* GeHfO3 (No. 160): v2-sregTM directional harmonic mean hole mass ⟨1/m_h*⟩⁻¹ 1.444 m₀
* Mg2GeO4 (No. 74): r²SCAN volume 10.3 Å³/atom [expt.: Mg2GeO4 (Fd-3m): volume 10.01 Å³/atom (diffraction)]
* Hf3S3SeTe2 (No. 157): r2SCAN+D3(BJ)-ATM ΔH_f -1.52 eV atom⁻¹
* La4Mg3Ga (No. 166), at a pressure of 1 GPa: PBEsol lowest optical-branch frequency at the BZ center (negative for an imaginary mode) 67.25 cm^-1